Within GGA-PBE, the (0001) surface of beta-Si3N4 (space group P63/m) (5.9 Å film) is found to have an IP of 6.1 eV.
a (110)-oriented CsBrF surface (space group #139) (9.1 Å film) was studied in HSE06@PBE, where its IP equals 6.6 eV.
Within GGA-PBEsol, a (11-20)-oriented InAlPSb surface (space group #160) (8.4 Å film) is found to have an IP of 5.0 eV.
a (100)-oriented LaCuOSe surface (space group #129) (8.0 Å film) was studied in GGA-PBE, where its IP equals 3.6 eV.
The (100) surface of LiSiNO (space group Pca21) (13.0 Å film) was studied in GGA-PBEsol, where its IP equals 6.0 eV.
An ultrathin sheet of SbBiSeTe2 (space group #160) (3 layers) was studied in HSE06@PBE (remark: doubtful), where its IP equals 4.8 eV.
Within PBE+D3(BJ), a sheet of WMoS4 (space group Cm) (1 layer) is found to have an IP of 5.8 eV.
The (111) surface of Cu2O (space group Pn-3m) (7.3 Å film) was studied in GGA-PBEsol, where its IP equals 4.9 eV. Experimentally, the (111) surface of Cu2O (Pn-3m) has an ionisation energy of 5.54 eV (cuprite, simple cubic, (111) face, 300 K, photoemission with 6 eV laser light).
Within MS2, a (001)-oriented Ga2Al2GeO8 surface (space group #12) (7.6 Å film) is found to have an IP of 6.9 eV.
The (010) surface of brookite TiO2 (space group Pbca) (13.9 Å film) was studied in GGA-PBE, where its IP equals 7.7 eV. In the lab, TiO2 (phase not stated) shows an ionisation energy of 7.3 eV.
Within WC, a (100)-oriented θ-Al2O3 surface (space group #12) (17.4 Å film) is found to have an IP of 7.0 eV.
a (0001)-oriented Sc2O3 surface (space group #167) (4.7 Å film) was studied in GGA-PBEsol, where its IP equals 4.0 eV.
The (10-10) surface of In3AlGa2P3As3 (space group P31m) (12.3 Å film) was studied in HSE06@PBE, where its IP equals 5.3 eV.
The neutral point defect S_W in a sheet of WS2 (36-atom cell) was studied in GGA-PBEsol, where its IP equals 5.3 eV.
a (001)-oriented tetragonal gamma-LiAlO2 surface (4.7 Å film) was studied in PW91, where its IP equals 6.2 eV.
An ultrathin sheet of HfZr3S8 (space group #164) (2 layers) was studied in DFT-LDA, where its IP equals 6.5 eV.
Within WC, the (100) surface of Pb2SSe (space group P4/nmm) (6.4 Å film) is found to have an IP of 4.5 eV.
Within vdW-DF-cx, a (010)-oriented MgZn3O4 surface (space group #8) (8.1 Å film) is found to have an IP of 5.9 eV.
a (11-20)-oriented Al2PSb surface (space group #156) (10.2 Å film) was studied in DFT-LDA, where its IP equals 5.1 eV.
An ultrathin sheet of Sn4SSe7 (space group #6) (1 layer) was studied in PBE+D3 (remark: doubtful), where its IP equals 6.1 eV.
Within rVV10, a (100)-oriented Ba2SnPbO6 surface (space group #87) (5.9 Å film) is found to have an IP of 5.3 eV.
a (11-20)-oriented Cd3S2Se surface (space group #156) (4.3 Å film) was studied in GGA-PBE, where its IP equals 5.9 eV.
Within DFT-LDA, a (010)-oriented Pb5S4Se surface (space group #71) (5.9 Å film) is found to have an IP of 4.5 eV.
a (100)-oriented HfTiO4 surface (space group #31) (5.8 Å film) was studied in GGA-PBE, where its IP equals 7.7 eV.
Within GGA-PBEsol, a (100)-oriented GeSiO4 surface (space group #113) (4.3 Å film) is found to have an IP of 8.7 eV.
a (11-20)-oriented MgZnO2 surface (space group #156) (8.2 Å film) was studied in GGA-PBE, where its IP equals 5.8 eV.
Within GGA-PBE, a (110)-oriented tetragonal AgInSe2 surface (8.6 Å film) is found to have an IP of 5.7 eV.
Within PBE+D4, an ultrathin sheet of In2TeSe (space group #160) (2 layers) (remark: doubtful) is found to have an IP of 5.1 eV.
An ultrathin sheet of InGaSe2 (space group #164) (1 layer) was studied in revPBE+D3(BJ) (remark: doubtful), where its IP equals 5.8 eV.
Within revTPSS, a (11-20) thin film of CaMg2Bi2 (about 10 Å thick, with N for the outermost Bi) is found to have an IP of 2.5 eV.
a (110)-oriented beta-cristobalite SiO2 surface (space group #122) (7.1 Å film) was studied in PBE0@PBE, where its IP equals 9.9 eV. Experimentally, SiO2 (amorphous) has an ionisation energy of 9.4 eV.
a (100)-oriented SnSiO4 surface (space group #113) (8.9 Å film) was studied in HSE03, where its IP equals 8.8 eV.